Simulation summary

Compound	Symmetry	Case	Method	Remark	Cell volume per atom [Å3/atom]	measured
magnesium metasilicate	C2/m, #12	-	rigid-ion Morse (force field)	-	9.5	MgSiO3 (Pbca): volume = 10.39 Å³/atom (diffraction)
In2Al2BN5	R3m	at 12 GPa	PBE	-	11.0	-
BaIr$_{2}$P$_{2}$	I4/mmm, #139	-	r²SCAN	-	20.1	volume = 19.58 Å³/atom (diffraction)
TiReS$_{4}$	P$\bar{6}$m2, #187	-	PBEsol+D3(BJ)-ATM	-	16.7	-
CaF2-type nickel disilicide	-	-	optB88-vdW	-	13.6	volume = 13.17 Å³/atom (diffraction)
ZrTiMo$_{2}$Si$_{8}$	Pm, #6	-	PBEsol	-	14.6	-
SnSi3Ge4	P-43m	-	PBEsol	-	23.0	-
InGa$_{2}$Al$_{3}$N$_{6}$	Cm, #8	ε_[100] = +1.5%, uniaxial	MACE-MPA-0 (machine-learned potential)	-	11.8	-
SnGeSi$_{2}$O$_{8}$	Pm, #6	-	rigid-ion Morse (force field)	-	9.5	-
potassium tetrafluorogallate	I$\bar{4}$m2, #119	-	SCAN	-	15.3	KGaF4 (Pnma): volume = 14.56 Å³/atom (diffraction)
Ga4PAs3	Pc	+3% biaxial strain in the (010) plane	PET-OMat-S (machine-learned potential)	-	24.1	-
Al3P3N8	P-6	-	LDA	-	10.6	-
FePtNi2	Pmma	+2.4% uniaxial strain along [100]	PBEsol	-	12.1	-
sulvanite-type copper tantalum sulfide	-	-	PBEsol	-	20.1	-
RuCo	P3m1	-	PBEsol	-	11.9	-
LMP	Pnma, #62	ε_[001] = +1.5%, uniaxial	PET-OMat-S (machine-learned potential)	not the ground state	11.2	unstrained LiMnPO4 (Pnma): volume = 10.81 Å³/atom (diffraction)